We ran DFT (PBE) on SnGe₃Si₂N₈ in Pm (+0.5% biaxial strain in the (010) plane) and found that its longest Ge bond length in the first coordination shell is 1.896 Å and its strain perpendicular to the (010) plane is -0.197 %.
When BST50 in Imm2 is calculated with DFT (PBEsol), the cell volume per atom is 12.3 Å^3/atom.
We ran DFT (PBE) on ordered Ga₀.₈Al₀.₂P in Cm (remark: doubtful) and found that its CBM effective mass is 0.35 m_e.
When Au2AgSn in Amm2 (+4.5% uniaxial strain along [001]) is calculated with DFT (PBEsol), the cell volume per atom is 18.5 Å^3/atom.
When AuAgHg2 in Pmm2 is calculated with PET-OMAD-S (machine-learned potential), the cell volume per atom is 18.7 Å^3/atom.
We ran DFT-LDA on Pt3Mg3ZnSn in Pmm2 and found that its ρ_calc is 10.81 g/cm^3, its mean nearest-neighbour distance is 2.717 Å, its unit cell dimension a is 4.271 Å, its unit-cell parameter b is 5.867 Å, its c lattice constant is 5.162 Å and its Mg-site bond length averaged over the 12 nearest neighbours is 2.841 Å.
We ran MACE-MPA-0 (machine-learned potential) on BiCoO₂S in P4mm and found that its bulk modulus is 65 GPa.
We ran DFT (PBE) on ordered Al₀.₇₅In₀.₂₅N in P-43m and found that its lowest optical phonon frequency at Γ (imaginary shown as negative) is 192.1 cm-1.
When the titanium nickel germanide TiNiGe in Pnma (at 3 GPa) is calculated with PET-OMat-S+D3(BJ) (machine-learned potential), the cell volume per atom is 13.2 Å^3/atom.
We ran DFT-LDA on platinum silicide in F-43m and found that its DOS within ~0.2 eV of EF is 0.392 states/eV per atom, its average band velocity magnitude at EF is 9.729 10⁵ m/s and its energy per atom referenced to the Pnma structure is 431.5 meV/atom.
When Hf₂Co₃Al intermetallic in P6₃/mmc is calculated with DFT (PBE), the cell volume per atom is 14.2 Å^3/atom.
We ran rigid-ion Morse (force field) on SnGeSi₂O₈ in Cmm2 (-0.8% biaxial strain in the (100) plane) and found that its E_strained − E_unstrained is 2.183 meV/atom and its ⟨σ∥⟩ (tension positive) is -4.592 GPa.
We ran DFT (r2SCAN) on ThGa intermetallic in Pm-3m and found that its cell volume per atom is 25.3 Å^3/atom. Measurements on ThGa (Pnma) find a volume of 25.58 Å³/atom (diffraction).
When BaRu2P2 in I4/mmm is calculated with DFT-LDA, the DOS within ~0.2 eV of EF is 0.322 states/eV per atom.
We ran DFT (PBE) on TaWMoN3 in R3 (+0.75% biaxial strain in the (0001) plane) and found that its lowest optical phonon frequency at Γ (imaginary shown as negative) is 148.5 cm-1.
When the gallium aluminum nitride GaAl₅N₆ in P3m1 is calculated with PBE0@PBE, the calculated smallest valence-to-conduction band gap at the same k-point is 5.505 eV.
When ordered Na₀.₂₅Cs₀.₇₅H in Pmmm is calculated with DFT (r2SCAN) (remark: doubtful), the hole effective mass mh* harmonically averaged over directions is 0.668 m_e.
When EuAg₅ intermetallic in P6/mmm (+0.5% biaxial strain in the (0001) plane) is calculated with DFT (PBE), the strain perpendicular to the (0001) plane is -0.416 %.
We ran SCAN on Hf2Si3C5 in P3m1 and found that its CBM effective mass is 0.71 m_e.
We ran B3PW91 on ordered Ga₀.₅Al₀.₅Sb in P3m1 and found that its calculated Eg is 0.94 eV.
When rhombohedral KNbO3 in R3m is calculated with DFT (PBE), the formation energy is -2.62 eV per atom. Measurements on KNbO3 (orthorhombic perovskite, Amm2) find a formation enthalpy of -1336 kJ/mol (powder, 298 K, oxide melt solution calorimetry with thermochemical cycle).
We ran DFT-LDA on HfSiO4 in Cmmm (at 3 GPa) and found that its CBM effective mass is 0.55 m_e.
We ran DFT-LDA on α-cristobalite silica in P4₁2₁2 and found that its calculated smallest valence-to-conduction band gap at the same k-point is 5.505 eV. Experimentally, SiO2 (P42/mnm) has an optical gap of 8.75 eV (single crystal, 290 K, optical absorption threshold).
When Cu3TeS3Cl in R3m (+2% biaxial strain in the (0001) plane) is calculated with DFT (r2SCAN), the CBM effective mass is 0.36 m_e.